{"formula": "tetragonal Al4NSb3", "sg": "I-42m, tetragonal", "case": "+4.5% uniaxial strain along [110], other dimensions held", "xc": "r2SCAN+SOC", "energy relative to the unstrained cell [meV/atom]": 18.66, "uniaxial stress, positive in tension [GPa]": 5.535}
{"formula": "AgIn4AlSe8", "sg": "P-42m", "xc": "SevenNet-l3i5 (machine-learned potential)", "volume [Å³/atom]": 29.4}
{"formula": "monoclinic CdSn2I3Br3", "sg": "Cm, monoclinic", "xc": "HSE", "remark": "doubtful: it includes the strain energy of another functional's geometry", "formation energy [eV/atom]": -0.77}
{"formula": "CdGa4Bi4Te", "sg": "R3m", "xc": "MACE-MPA-0 (machine-learned potential)", "elastic constant C44 [GPa]": 12.68, "Poisson's ratio (Hill average)": 0.327, "longitudinal speed of sound in a polycrystal [km/s]": 2.986, "transverse speed of sound in a polycrystal [km/s]": 1.515, "elastic Debye temperature [K]": 157.2}
{"formula": "hexagonal TaRu2", "sg": "P6_3/mmc, hexagonal", "xc": "GGA-PBEsol", "lowest optical phonon at the zone centre (negative if imaginary) [cm⁻¹]": -44.91}
{"formula": "MgZn3STe3", "sg": "R3m", "xc": "HSE", "calculated smallest direct gap [eV]": 2.098}
{"formula": "monoclinic CaBiS3", "sg": "C2/m, monoclinic", "case": "on the lattice of CaBiSe3", "xc": "HSE", "remark": "doubtful: it relaxed to a cell whose proportions differ from the given one's by over 8%", "calculated smallest direct gap [eV]": 2.321}
{"formula": "rhombohedral Se", "sg": "R-3", "case": "at 6 GPa", "xc": "rVV10", "volume [Å³/atom]": 23.0, "experiment": "Se (R-3) at ambient pressure: volume 27.51 Å³/atom (diffraction)"}